Relaxed structures from a DFT study of Mn on Ti's site in BaTiO3 (R3m)

They can include metastable forms and reference structures, such as a clean host or a free molecule. Learned potentials proposed many of the starting structures, and made any amorphous part.

A periodic cell (Ba12MnO36Ti11, charge +3), relaxed in r2SCAN with forces of up to 0.22 eV/Å left:
60
Lattice="-5.6797 6.5584 -4.6628 2.8399 8.198 4.6628 5.6797 6.5584 -4.6628" pbc="T T T"
O -2.841 9.85 -6.888
O 2.858 9.85 -6.892
O -1.319 12.344 -6.852
O 1.425 17.218 -6.893
O 1.278 12.373 -6.824
O -0.024 14.541 -6.657
Mn -0.043 12.985 -5.957
Ba 2.819 11.482 -4.657
O -0.018 11.787 -4.723
O -1.379 9.112 -4.561
O 1.375 9.108 -4.574
Ba -2.845 11.467 -4.632
O 1.488 13.954 -4.563
O 4.273 13.952 -4.595
Ba 0.002 16.367 -4.623
O 2.858 16.377 -4.57
O -2.833 6.547 -4.534
O 2.838 6.538 -4.54
O -4.304 9.027 -4.507
O 4.305 9.025 -4.523
O 1.394 18.886 -4.53
Ti 5.673 9.945 -3.611
Ti 2.854 14.737 -3.598
Ti -0.002 9.671 -3.415
Ba -2.857 8.198 -2.311
O 0.003 8.207 -2.283
Ba 2.847 8.192 -2.322
O 4.263 10.64 -2.266
O -1.423 10.695 -2.254
O 1.427 10.68 -2.288
Ba 5.695 13.145 -2.317
Ba 0.005 13.156 -2.332
Ba 2.848 17.96 -2.324
O -1.402 5.761 -2.24
O 1.401 5.765 -2.24
O -2.842 13.081 -2.224
O 2.869 13.067 -2.249
O -1.384 15.598 -2.231
O 1.394 15.61 -2.22
O 4.302 15.603 -2.222
Ti 2.846 11.454 -1.291
Ti -0.009 6.504 -1.219
Ti -2.842 11.476 -1.237
Ti 0.001 16.394 -1.231
Ti 5.687 16.395 -1.236
Ba -0.003 9.834 0.031
Ba 2.84 14.755 -0.025
O -0.007 4.926 0.051
O 1.447 7.389 0.077
O 4.22 7.367 0.062
O 2.835 9.808 0.071
O -1.388 12.338 0.137
O 1.42 12.303 0.056
O 4.269 12.288 0.064
Ti 0.093 13.064 1.035
Ti 5.593 13.053 1.044
Ti 2.832 8.205 1.068
Ba 2.856 11.44 2.332
O 1.407 9.044 2.426
Ba 2.845 8.2 4.621

A periodic cell (Ba12MnO36Ti11, charge +1, atomic moments summing to 2 μB), relaxed in r2SCAN with forces of up to 0.16 eV/Å left:
60
Lattice="-5.6797 6.5584 -4.6628 2.8399 8.198 4.6628 5.6797 6.5584 -4.6628" pbc="T T T"
Ba 0.001 13.101 -9.3
Ba -0.003 9.818 -6.969
O -2.847 9.82 -6.894
O 2.847 9.827 -6.898
O -1.323 12.31 -6.896
O 1.321 12.311 -6.899
O 1.431 17.207 -6.906
O 0.002 14.6 -6.762
Mn -0.004 13.003 -5.915
Ba -2.798 11.465 -4.653
Ba 2.803 11.464 -4.663
O 0.002 11.665 -4.688
Ba 0.008 16.351 -4.654
O -2.83 6.532 -4.56
O 2.835 6.522 -4.55
O -1.382 9.06 -4.566
O 1.381 9.066 -4.565
O 1.478 13.941 -4.573
O 4.256 13.946 -4.581
O 2.855 16.37 -4.571
O 1.389 18.848 -4.572
O -4.297 9.023 -4.542
O 4.3 9.02 -4.532
Ti 5.684 9.877 -3.585
Ti 2.838 14.734 -3.591
Ti -0.007 9.681 -3.445
Ba -0.007 13.11 -2.353
Ba -2.882 8.163 -2.31
O 0.001 8.202 -2.281
Ba 2.876 8.157 -2.314
O -1.429 10.672 -2.26
O 1.431 10.667 -2.261
Ba 5.683 13.122 -2.321
O -1.392 5.758 -2.23
O 1.392 5.752 -2.227
O 4.253 10.646 -2.248
O -2.851 13.077 -2.229
O 2.852 13.066 -2.237
O -1.392 15.584 -2.233
O 1.394 15.585 -2.235
O 4.292 15.588 -2.221
Ti 2.841 11.438 -1.268
Ti -0.002 6.485 -1.205
Ti -2.842 11.459 -1.242
Ti 0 16.369 -1.239
Ti 5.68 16.377 -1.232
Ba -0.002 9.812 0.028
Ba 2.842 14.725 -0.008
O -0.001 4.897 0.07
O 1.427 7.382 0.087
O 4.203 7.386 0.085
O 2.831 9.811 0.082
O -1.388 12.298 0.087
O 1.395 12.301 0.079
O 4.284 12.288 0.089
Ti 2.841 8.172 1.074
Ti 0.024 13.067 1.057
Ti 5.654 13.055 1.064
Ba 2.836 11.438 2.33
O 1.39 9.035 2.438

A periodic cell (Ba12MnO36Ti11, charge -1, atomic moments summing to 3.9 μB), relaxed in r2SCAN with forces of up to 0.18 eV/Å left:
60
Lattice="-5.6797 6.5584 -4.6628 2.8399 8.198 4.6628 5.6797 6.5584 -4.6628" pbc="T T T"
Ba -0.007 13.119 -9.274
Ba -0.006 9.873 -6.967
O -2.817 9.826 -6.909
O 2.827 9.8 -6.908
O -1.341 12.34 -6.892
O 1.44 12.291 -6.941
O 1.457 17.274 -6.917
Mn 0.016 13.119 -5.811
Ba -2.809 11.476 -4.657
Ba 2.828 11.471 -4.655
O -2.845 6.535 -4.585
Ba -0.004 6.544 -4.646
O 2.854 6.536 -4.567
O -1.405 8.986 -4.569
O 1.41 8.988 -4.568
O 4.271 9.056 -4.615
O 1.405 13.932 -4.621
O -1.429 13.959 -4.579
O 4.209 13.959 -4.567
O 2.818 16.37 -4.56
O 1.408 18.876 -4.575
O 0.007 11.362 -4.48
Ti 2.824 14.759 -3.562
Ti 0.002 9.78 -3.541
Ti 5.676 9.783 -3.539
Ba -0.01 3.283 -2.321
O -1.391 5.748 -2.25
Ba -2.859 8.189 -2.317
Ba 2.868 8.183 -2.315
O 5.685 8.349 -2.34
Ba -0.007 13.103 -2.321
Ba 5.673 13.115 -2.329
O 1.39 15.582 -2.256
O 4.27 15.578 -2.25
O 1.423 5.751 -2.244
O 0.004 8.162 -2.212
O 1.452 10.649 -2.214
O -1.453 10.65 -2.218
O 4.222 10.716 -2.249
O -2.816 13.112 -2.235
O 2.811 13.107 -2.245
O -1.393 15.599 -2.241
Ti 0.004 6.502 -1.211
Ti -2.839 11.485 -1.238
Ti 2.813 11.48 -1.225
Ti -0.004 16.401 -1.233
Ti 5.676 16.398 -1.232
O 1.411 2.503 0.045
Ba -0.001 9.833 0.013
Ba 5.68 9.842 -0.012
O 0.003 4.966 0.06
O 1.46 7.403 0.1
O 2.858 9.821 0.104
O -1.398 12.3 0.086
O 1.401 12.304 0.091
O 4.307 12.325 0.1
Ti 2.85 8.194 1.099
Ti -0.048 13.145 1.125
Ti 5.692 13.121 1.108
O 1.397 9.027 2.423

A periodic cell (Ba12MnO36Ti11, charge -3), relaxed in r2SCAN with forces of up to 0.13 eV/Å left:
60
Lattice="-5.6797 6.5584 -4.6628 2.8399 8.198 4.6628 5.6797 6.5584 -4.6628" pbc="T T T"
Ba -0.003 13.122 -9.295
O -2.848 9.814 -6.957
Ba -0.008 9.848 -6.962
O 2.84 9.832 -6.954
O 1.454 12.274 -6.996
O 1.442 17.227 -6.948
Ti -2.839 8.219 -5.806
Mn 0.002 13.114 -5.795
Ba 0 16.39 -4.651
O -2.834 6.541 -4.632
O 2.833 6.543 -4.613
Ba -0.002 6.565 -4.631
O -4.248 9.015 -4.64
O -1.432 9.004 -4.63
O 1.413 9.018 -4.614
O 4.268 9.028 -4.618
O 0.002 11.433 -4.598
Ba -2.826 11.476 -4.644
Ba 2.838 11.475 -4.639
O 4.251 13.95 -4.616
O 1.448 13.957 -4.601
O 2.841 16.404 -4.617
O 1.411 18.853 -4.625
Ti 0.034 9.887 -3.511
Ti 2.772 14.727 -3.536
Ti -2.932 4.959 -3.444
Ti 2.931 4.963 -3.445
Ti 5.644 9.77 -3.43
Ba -0.009 3.283 -2.304
O -1.411 5.742 -2.29
O 1.412 5.737 -2.288
O 4.227 5.713 -2.327
Ba -2.849 8.189 -2.31
O -0.001 8.165 -2.267
Ba 2.849 8.199 -2.305
O 5.681 8.237 -2.329
O 1.417 10.645 -2.301
O -1.442 10.662 -2.276
O 4.263 10.658 -2.306
O -2.839 13.108 -2.271
Ba 0.002 13.11 -2.315
O 2.839 13.114 -2.296
Ba 5.677 13.111 -2.318
O -1.417 15.576 -2.283
O 1.416 15.579 -2.291
O 4.288 15.603 -2.257
Ti -0.003 6.53 -1.161
Ti -2.841 11.465 -1.174
Ti 5.678 16.38 -1.202
Ti 2.84 11.527 -1.1
O 0.005 4.953 0.013
Ba 0.008 9.828 0.014
O 2.843 9.821 0.048
O -1.411 12.293 0.041
O 1.451 12.271 0.001
O 4.23 12.269 0.006
O 1.431 7.38 0.054
O 4.234 7.394 0.069
Ti 2.908 8.165 1.124
O 1.388 9.037 2.413

A periodic cell (Ba12MnO36Ti11, charge -3, atomic moments summing to 3.9 μB), relaxed in r2SCAN with forces of up to 0.11 eV/Å left:
60
Lattice="-5.6797 6.5584 -4.6628 2.8399 8.198 4.6628 5.6797 6.5584 -4.6628" pbc="T T T"
Ba 0.003 13.131 -9.277
O -2.84 9.816 -6.958
O 1.515 12.243 -7.019
O 1.435 17.236 -6.952
Ba 0.003 9.849 -6.943
O 2.855 9.817 -6.947
Ti -2.848 8.207 -5.793
Mn 0.002 13.129 -5.8
O -2.827 6.545 -4.634
O 2.832 6.544 -4.617
Ba 0 6.564 -4.623
O -4.235 9.032 -4.636
O -1.43 9.001 -4.599
O 1.418 9.005 -4.585
O 4.263 9.046 -4.617
Ba -2.833 11.484 -4.631
Ba 2.83 11.494 -4.625
O 4.268 13.95 -4.599
Ba -0.003 16.386 -4.625
O 2.844 16.41 -4.593
O 1.402 18.845 -4.622
O -0.005 11.374 -4.536
O 1.503 13.99 -4.538
Ti -2.875 4.94 -3.462
Ti 2.879 4.931 -3.465
Ti 0.033 9.844 -3.481
Ti 2.824 14.763 -3.484
Ti 5.652 9.834 -3.448
O 4.17 5.685 -2.353
O 5.688 8.299 -2.367
Ba 0.009 3.283 -2.287
O -1.397 5.739 -2.285
O 1.397 5.74 -2.285
Ba -2.845 8.195 -2.288
O -0.002 8.174 -2.258
Ba 2.852 8.193 -2.282
O 1.417 10.631 -2.28
O -1.446 10.65 -2.257
O 4.267 10.668 -2.307
O -2.851 13.121 -2.255
Ba 0.009 13.121 -2.308
O 2.851 13.113 -2.268
Ba 5.681 13.118 -2.299
O -1.429 15.585 -2.263
O 1.434 15.595 -2.267
O 4.284 15.599 -2.254
Ti -2.825 11.48 -1.153
Ti 5.684 16.392 -1.171
Ti 0.006 6.552 -1.144
Ti 2.838 11.507 -1.1
O 0.001 4.943 0.031
Ba 0.002 9.835 0.035
O -1.409 12.293 0.031
O 1.45 12.277 0.017
O 4.235 12.272 0.025
O 1.407 7.387 0.061
O 4.174 7.423 0.128
O 2.827 9.842 0.057
Ti 2.865 8.193 1.183
O 1.393 9.032 2.421

A periodic cell (Ba12MnO36Ti11, charge -2, atomic moments summing to 4.8 μB), relaxed in r2SCAN with forces of up to 0.15 eV/Å left:
60
Lattice="-5.6797 6.5584 -4.6628 2.8399 8.198 4.6628 5.6797 6.5584 -4.6628" pbc="T T T"
Ba 0.004 13.137 -9.289
Ba 0.005 9.859 -6.959
O 1.524 12.233 -7.007
O -2.847 9.799 -6.925
O 2.858 9.797 -6.922
O 1.453 17.25 -6.921
Mn 0.003 13.129 -5.825
Ba -2.83 11.482 -4.657
O -2.824 6.53 -4.602
O 2.825 6.529 -4.598
Ba -0.002 6.561 -4.638
O -1.418 9.005 -4.57
O 1.417 9.003 -4.569
O -4.261 9.053 -4.605
O 4.263 9.051 -4.605
Ba 2.824 11.495 -4.64
O 4.248 13.97 -4.57
O 2.846 16.407 -4.567
O 1.393 18.849 -4.602
O -0.002 11.37 -4.518
O 1.495 13.995 -4.518
Ti 0.028 9.824 -3.518
Ti 5.654 9.8 -3.503
Ti 2.848 14.775 -3.549
O 5.683 8.314 -2.35
Ba 0.012 3.278 -2.313
O -1.383 5.742 -2.259
O 1.384 5.748 -2.262
O 4.162 5.673 -2.344
Ba -2.851 8.187 -2.313
Ba 2.858 8.195 -2.296
O 1.434 10.637 -2.251
O 4.247 10.683 -2.283
Ba 0.013 13.12 -2.327
Ba 5.679 13.114 -2.316
O 0.001 8.167 -2.229
O -1.453 10.658 -2.236
O -2.841 13.101 -2.219
O 2.849 13.108 -2.243
O -1.408 15.587 -2.222
O 1.411 15.611 -2.235
O 4.285 15.6 -2.23
Ti 0.003 6.518 -1.199
Ti -2.839 11.479 -1.219
Ti 2.84 11.531 -1.16
Ti 0.001 16.409 -1.208
Ti 5.68 16.404 -1.219
Ba 0.008 9.842 0.009
Ba 5.669 9.829 0.011
O 1.446 12.276 0.044
O 4.237 12.267 0.046
O -0.003 4.955 0.053
O 1.43 7.396 0.1
O 2.833 9.814 0.095
O -1.391 12.297 0.057
O 4.187 7.415 0.153
Ti 2.837 8.204 1.119
Ti -0.057 13.149 1.142
Ti 5.739 13.148 1.141
O 1.394 9.025 2.445

A periodic cell (Ba12MnO36Ti11, atomic moments summing to 2.9 μB), relaxed in r2SCAN with forces of up to 0.17 eV/Å left:
60
Lattice="-5.6797 6.5584 -4.6628 2.8399 8.198 4.6628 5.6797 6.5584 -4.6628" pbc="T T T"
Ba 0 13.094 -9.264
Ba -0.003 9.861 -6.967
O -2.84 9.809 -6.901
O 2.84 9.807 -6.9
O -1.352 12.33 -6.874
O 1.353 12.328 -6.874
O 0.001 14.712 -6.899
O 1.444 17.221 -6.901
Mn 0 13.078 -5.821
Ba -2.811 11.46 -4.661
Ba 2.815 11.461 -4.664
Ba 0.005 16.365 -4.669
O -2.837 6.526 -4.567
O 2.839 6.527 -4.567
O -4.286 9.026 -4.577
O -1.393 9.022 -4.574
O 1.393 9.027 -4.576
O 4.287 9.023 -4.571
O 0 11.496 -4.613
O -1.422 13.937 -4.595
O 1.424 13.931 -4.592
O 4.231 13.945 -4.574
O 2.838 16.358 -4.569
O 1.397 18.861 -4.572
Ti 2.828 14.74 -3.579
Ti -0.003 9.76 -3.539
Ti 5.679 9.776 -3.55
Ba -2.87 8.163 -2.315
O 0.001 8.196 -2.267
Ba 2.867 8.159 -2.315
Ba -0.004 13.092 -2.34
Ba 5.679 13.098 -2.331
O -1.394 5.748 -2.235
O 1.395 5.749 -2.235
O -1.441 10.67 -2.245
O 1.445 10.666 -2.241
O 4.238 10.663 -2.24
O -2.835 13.087 -2.242
O 2.837 13.08 -2.238
O -1.391 15.574 -2.241
O 1.394 15.574 -2.245
O 4.283 15.575 -2.243
Ti 2.839 11.449 -1.254
Ti -0.003 6.49 -1.212
Ti -2.84 11.459 -1.247
Ti 0 16.369 -1.242
Ti 5.679 16.366 -1.245
Ba 0 9.812 0.003
Ba 2.842 14.733 0.008
O 0.001 4.899 0.079
O 1.452 7.384 0.093
O 2.847 9.803 0.096
O -1.396 12.296 0.097
O 1.386 12.303 0.098
O 4.295 12.305 0.1
Ti 2.85 8.171 1.09
Ti -0.002 13.088 1.091
Ti 5.681 13.087 1.091
Ba 2.836 11.451 2.344
O 1.398 9.02 2.417

A periodic cell (Ba12MnO36Ti11, charge +2, atomic moments summing to 1 μB), relaxed in r2SCAN:
60
Lattice="-5.6797 6.5584 -4.6628 2.8399 8.198 4.6628 5.6797 6.5584 -4.6628" pbc="T T T"
O -2.843 9.846 -6.89
O 2.848 9.851 -6.896
O -1.306 12.332 -6.882
O 1.301 12.338 -6.883
O 1.428 17.212 -6.904
O -0.003 14.563 -6.665
Mn -0.006 12.993 -5.952
Ba 2.818 11.481 -4.661
O 0.002 11.787 -4.708
O -1.376 9.1 -4.562
O 1.374 9.104 -4.565
Ba -2.819 11.479 -4.645
O 1.496 13.959 -4.561
O 4.266 13.955 -4.588
Ba 0.008 16.37 -4.628
O 2.861 16.382 -4.572
O 1.39 18.864 -4.563
O -2.834 6.543 -4.546
O 2.84 6.535 -4.541
O -4.304 9.032 -4.516
O 4.306 9.03 -4.516
Ti 5.68 9.937 -3.604
Ti 2.851 14.744 -3.593
Ti -0.005 9.67 -3.413
Ba -2.863 8.187 -2.313
O 0.002 8.207 -2.279
Ba 2.86 8.175 -2.317
O 4.261 10.644 -2.254
O -1.423 10.689 -2.268
O 1.425 10.682 -2.277
Ba -0.006 13.149 -2.337
Ba 5.689 13.144 -2.316
Ba 2.842 17.992 -2.323
O -1.396 5.766 -2.235
O 1.397 5.764 -2.234
O -2.853 13.084 -2.226
O 2.863 13.07 -2.24
O -1.389 15.607 -2.226
O 1.395 15.605 -2.223
O 4.299 15.603 -2.214
Ti 2.842 11.451 -1.279
Ti -0.003 6.499 -1.214
Ti -2.842 11.475 -1.24
Ti 0.001 16.389 -1.234
Ti 5.684 16.397 -1.23
Ba -0.004 9.831 0.033
Ba 2.844 14.746 -0.016
O -0.002 4.924 0.058
O 1.422 7.394 0.081
O 4.191 7.4 0.092
O 2.826 9.822 0.074
O -1.384 12.317 0.095
O 1.408 12.31 0.066
O 4.278 12.294 0.078
Ti 0.053 13.065 1.04
Ti 5.631 13.057 1.048
Ti 2.831 8.192 1.064
Ba 2.841 11.448 2.329
O 1.389 9.054 2.438
Ba 2.842 8.196 4.643

A periodic cell (Ba12MnO36Ti11, charge +3), relaxed in r2SCAN with forces of up to 0.14 eV/Å left:
60
Lattice="-5.6797 6.5584 -4.6628 2.8399 8.198 4.6628 5.6797 6.5584 -4.6628" pbc="T T T"
O 1.519 12.241 -7.029
O 1.412 17.188 -6.961
O -2.807 9.825 -6.918
O 2.872 9.787 -6.91
Ba -0.018 9.891 -6.93
O -1.247 12.405 -6.783
O -0.015 14.559 -6.796
Ti -2.969 8.251 -5.815
Ti 2.825 8.353 -5.715
Mn -0.194 13.229 -5.635
O -0.01 11.694 -4.751
O 1.221 13.849 -4.77
O -2.803 6.533 -4.62
O 2.868 6.517 -4.56
Ba -0.045 6.577 -4.639
Ba 5.647 6.579 -4.589
O -4.241 8.993 -4.621
O 1.448 9.033 -4.626
O 4.269 9.014 -4.603
O -1.365 9.05 -4.599
Ba 2.764 11.535 -4.641
O -1.375 13.915 -4.648
O 2.84 16.333 -4.626
O 1.467 18.831 -4.618
Ti -2.944 4.989 -3.501
Ti 5.637 10.009 -3.493
Ti -0.103 9.722 -3.37
Ti 2.899 14.906 -3.356
O -1.358 10.651 -2.35
O 1.452 15.523 -2.36
Ba -0.029 3.299 -2.315
O 1.495 5.724 -2.283
O -1.337 5.756 -2.266
Ba -2.908 8.195 -2.28
O 0.012 8.206 -2.286
Ba 2.807 8.214 -2.284
O 4.319 10.593 -2.315
O 1.445 10.662 -2.308
O -2.826 13.083 -2.26
Ba -0.028 13.14 -2.26
O 2.851 13.071 -2.314
Ba 5.651 13.15 -2.271
O -1.396 15.581 -2.262
O 4.238 15.572 -2.29
Ti 2.709 11.52 -1.191
Ti -0.123 6.579 -1.123
Ti -2.91 11.566 -1.113
O -1.4 7.349 0.007
Ba -0.043 9.876 0.049
O -1.4 12.279 0.034
O 1.474 12.254 -0.005
O -0.002 4.915 0.055
Ba 2.806 4.918 0.055
O 1.463 7.393 0.089
O 2.855 9.787 0.069
Ba 5.652 9.885 0.064
O 4.285 12.305 0.056
Ti 5.506 13.133 1.133
Ti 2.654 8.3 1.245
O 1.421 9.004 2.387

A periodic cell (Ba12MnO36Ti11, charge +3), relaxed in r2SCAN with forces of up to 0.32 eV/Å left:
60
Lattice="-5.6797 6.5584 -4.6628 2.8399 8.198 4.6628 5.6797 6.5584 -4.6628" pbc="T T T"
O -2.842 9.783 -6.885
Ba -0.041 9.796 -6.947
O 2.843 9.833 -6.871
O -1.376 12.286 -6.862
O 1.416 17.185 -6.887
O 1.208 12.345 -6.699
O -0.02 14.512 -6.749
Mn -0.186 13.01 -5.904
Ti 2.7 8.258 -5.775
O -0.038 11.512 -4.661
O -1.218 13.72 -4.708
Ba 5.653 6.543 -4.634
Ba -0.051 6.563 -4.631
O -4.285 9.001 -4.55
O -1.386 9.048 -4.554
O 1.449 8.996 -4.594
Ba 2.771 11.493 -4.622
O 4.308 13.916 -4.603
Ba -0.043 16.356 -4.602
O 2.85 16.364 -4.556
O 1.429 18.814 -4.594
O -2.863 6.521 -4.5
O 2.858 6.493 -4.542
O 4.302 8.998 -4.52
O 1.484 13.954 -4.502
Ti 5.63 9.933 -3.585
Ti 2.731 14.794 -3.485
Ti -0.126 9.812 -3.407
Ba -0.028 3.26 -2.29
O 1.446 5.693 -2.285
Ba -2.912 8.179 -2.261
O 0.001 8.183 -2.26
Ba 2.782 8.192 -2.281
O -1.391 10.622 -2.278
O 1.439 10.65 -2.252
Ba -0.023 13.105 -2.29
Ba 5.638 13.129 -2.276
O -1.415 5.745 -2.219
O 4.26 10.619 -2.246
O 2.86 13.047 -2.223
O -2.823 13.066 -2.239
O -1.392 15.542 -2.232
O 1.414 15.561 -2.221
O 4.295 15.581 -2.208
Ti 2.825 11.446 -1.254
Ti -0.134 6.605 -1.15
Ti -0.074 16.397 -1.183
Ti -2.981 11.505 -1.127
O -0.019 4.889 0.078
Ba 2.774 4.899 0.069
O 1.486 7.355 0.092
O 2.873 9.737 0.095
Ba -0.061 9.836 0.056
O 1.397 12.272 0.082
O 4.249 12.264 0.087
O -1.406 12.32 0.156
Ti 0.061 13.04 1.067
Ti 5.484 13.101 1.13
Ti 2.662 8.255 1.265
O 1.441 8.991 2.394

A periodic cell (Ba12MnO36Ti11, charge +3, atomic moments summing to 1.9 μB), relaxed in r2SCAN with forces of up to 0.14 eV/Å left:
60
Lattice="-5.6797 6.5584 -4.6628 2.8399 8.198 4.6628 5.6797 6.5584 -4.6628" pbc="T T T"
O 1.537 12.233 -7.038
O 1.407 17.187 -6.955
O -2.801 9.828 -6.918
O 2.876 9.783 -6.914
Ba -0.011 9.886 -6.939
O -1.253 12.4 -6.802
O -0.018 14.58 -6.807
Ti -2.964 8.246 -5.814
Ti 2.825 8.345 -5.717
Mn -0.208 13.24 -5.612
O -0.012 11.669 -4.738
O 1.239 13.858 -4.747
O -2.798 6.536 -4.621
O 2.869 6.524 -4.563
Ba -0.046 6.575 -4.637
Ba 5.657 6.577 -4.592
O -4.237 8.994 -4.623
O 1.451 9.028 -4.63
O 4.267 9.009 -4.599
O -1.365 9.055 -4.605
Ba 2.775 11.529 -4.647
O -1.383 13.914 -4.638
O 2.832 16.333 -4.626
O 1.466 18.835 -4.619
Ti -2.934 4.98 -3.505
Ti 5.631 9.999 -3.485
Ti -0.108 9.736 -3.377
Ti 2.879 14.902 -3.358
Ba -0.025 3.298 -2.312
O 1.499 5.725 -2.286
O -1.332 5.754 -2.268
Ba -2.907 8.19 -2.288
O 0.011 8.21 -2.291
Ba 2.796 8.22 -2.279
O -1.366 10.648 -2.348
O 4.316 10.6 -2.311
O 1.444 10.667 -2.312
O -2.832 13.078 -2.265
O 2.847 13.074 -2.314
Ba 5.65 13.15 -2.272
O 1.448 15.531 -2.349
O -1.397 15.583 -2.263
O 4.234 15.564 -2.298
Ba -0.03 13.142 -2.25
Ti 2.709 11.521 -1.192
Ti -0.117 6.581 -1.124
Ti -2.915 11.566 -1.115
O -1.397 7.35 0.001
Ba -0.045 9.878 0.046
O -1.401 12.276 0.028
O 1.48 12.252 -0.006
O -0.002 4.912 0.059
Ba 2.792 4.918 0.057
O 1.458 7.395 0.089
O 2.854 9.787 0.069
Ba 5.654 9.89 0.07
O 4.291 12.311 0.059
Ti 5.518 13.137 1.137
Ti 2.655 8.301 1.248
O 1.42 9.002 2.387

A periodic cell (Ba12MnO36Ti11, charge +1, atomic moments summing to 2 μB), relaxed in r2SCAN with forces of up to 0.17 eV/Å left:
60
Lattice="-5.6797 6.5584 -4.6628 2.8399 8.198 4.6628 5.6797 6.5584 -4.6628" pbc="T T T"
O 1.48 12.264 -6.994
O -2.805 9.817 -6.926
O 2.855 9.79 -6.922
Ba -0.022 9.891 -6.923
O -1.231 12.366 -6.852
O -0.02 14.75 -6.918
O 1.423 17.226 -6.94
Ti -2.961 8.261 -5.818
Ti 2.814 8.334 -5.718
Mn -0.11 13.193 -5.708
O 1.304 13.843 -4.767
O -1.338 13.893 -4.679
O -2.82 6.525 -4.6
O 2.862 6.521 -4.587
Ba -0.046 6.588 -4.618
Ba 5.642 6.597 -4.58
O -4.225 8.992 -4.643
O -1.39 9.025 -4.597
O 1.454 9.003 -4.634
O 4.242 9.017 -4.622
O -0.017 11.508 -4.607
Ba 2.773 11.526 -4.627
O 2.836 16.338 -4.605
O 1.461 18.835 -4.62
Ti -2.955 4.989 -3.493
Ti -0.136 9.863 -3.455
Ti 5.613 9.913 -3.401
Ti 2.869 14.893 -3.375
Ba -0.033 3.311 -2.287
O 1.506 5.719 -2.298
O -1.359 5.751 -2.264
Ba -2.908 8.21 -2.279
O 0.015 8.2 -2.281
Ba 2.816 8.199 -2.26
O -1.395 10.636 -2.304
O 4.293 10.643 -2.308
O 1.452 10.662 -2.264
O -2.821 13.086 -2.257
Ba -0.031 13.148 -2.305
O 2.844 13.078 -2.289
Ba 5.647 13.144 -2.288
O 1.448 15.523 -2.341
O -1.395 15.577 -2.265
O 4.231 15.555 -2.304
Ti 2.702 11.53 -1.17
Ti -0.119 6.596 -1.134
Ti -2.924 11.564 -1.134
Ba 2.807 4.948 0.035
O -1.396 7.352 0.018
Ba -0.039 9.872 0.035
O -1.401 12.291 0.048
O 1.461 12.272 0.024
O 0.005 4.895 0.067
O 1.464 7.394 0.09
O 2.859 9.803 0.08
Ba 5.649 9.83 0.053
O 4.297 12.305 0.067
Ti 5.536 13.135 1.129
Ti 2.688 8.297 1.229
O 1.438 9 2.369

A periodic cell (Ba12MnO36Ti11, charge +2, atomic moments summing to 1 μB), relaxed in r2SCAN with forces of up to 0.23 eV/Å left:
60
Lattice="-5.6797 6.5584 -4.6628 2.8399 8.198 4.6628 5.6797 6.5584 -4.6628" pbc="T T T"
O 1.525 12.239 -7.033
O 1.416 17.203 -6.958
O -2.811 9.813 -6.917
O 2.869 9.783 -6.92
Ba -0.025 9.906 -6.922
O -1.277 12.39 -6.816
O -0.018 14.608 -6.825
Ti -2.967 8.247 -5.814
Ti 2.822 8.345 -5.722
Mn -0.192 13.23 -5.63
O -0.013 11.647 -4.719
O 1.262 13.869 -4.733
O -2.804 6.53 -4.62
O 2.855 6.523 -4.577
Ba -0.043 6.575 -4.637
Ba 5.639 6.59 -4.568
O -4.24 8.995 -4.619
O -1.37 9.037 -4.596
O 1.449 9.026 -4.631
O 4.258 9.017 -4.614
Ba 2.752 11.541 -4.637
O -1.376 13.914 -4.637
O 2.844 16.343 -4.622
O 1.466 18.835 -4.621
Ti -2.941 4.984 -3.508
Ti 5.637 9.988 -3.48
Ti -0.109 9.742 -3.391
Ti 2.87 14.903 -3.375
Ba -0.024 3.302 -2.309
O 1.495 5.725 -2.287
O -1.337 5.754 -2.268
Ba -2.927 8.193 -2.271
O 0.015 8.21 -2.292
Ba 2.825 8.204 -2.271
O -1.362 10.645 -2.346
O 4.319 10.6 -2.312
O 1.453 10.659 -2.292
O -2.827 13.082 -2.259
Ba -0.025 13.138 -2.291
O 2.859 13.069 -2.298
Ba 5.645 13.153 -2.276
O 1.449 15.531 -2.348
O -1.399 15.579 -2.254
O 4.227 15.563 -2.304
Ti 2.714 11.52 -1.186
Ti -0.116 6.581 -1.127
Ti -2.915 11.569 -1.122
Ba 2.82 4.932 0.04
O -1.393 7.349 0
Ba -0.043 9.873 0.047
O -1.399 12.282 0.027
O 1.477 12.256 0
O 0 4.907 0.059
O 1.455 7.394 0.09
O 2.856 9.789 0.08
Ba 5.651 9.86 0.055
O 4.3 12.308 0.068
Ti 5.529 13.145 1.143
Ti 2.667 8.294 1.241
O 1.426 9 2.383
